Computed values

crystal, space group, system, experiment, theory, result
Ti3CuGa2, Cmmm, -, -, r2SCAN meta-GGA, bulk modulus B0 126 GPa
MnCr2O4, Fd-3m, -, "band gap 2.5 eV (single crystal, 10 K, optical conductivity onset from reflectivity)", HSE06 hybrid DFT, computed energy band gap 3.8 eV
Rb2CN2, C2/m, -, -, r2SCAN+rVV10, ΔEf -0.6 eV per atom
Ca7CdGe16O40, Cm, -, -, r2SCANh, magnetization M 0.0 Bohr magnetons per atom
AgSc7Hf16N16, Fmmm, -, -, r2SCAN meta-GGA, G-modulus 97 GPa; Young's modulus 245 GPa
rock-salt ZrN(1 0 0), Fm-3m, -, -, RPBE, ΔE_ads of undissociated H2O at the RPBE level -0.32 eV
Ti2Cu(0 0 1), I4/mmm, sites: 1, -, "RPA, on RPBE's structures", adsorption energy ΔE_ads of H at the random-phase approximation (RPA) level -0.83 eV
Sr2BiFeSe5, Pnma, -, -, r2SCAN+rVV10, density 5.63 g cm⁻³; E_compound − E_competing phases 28 meV per atom; cohesive energy Ec 4.03 eV per atom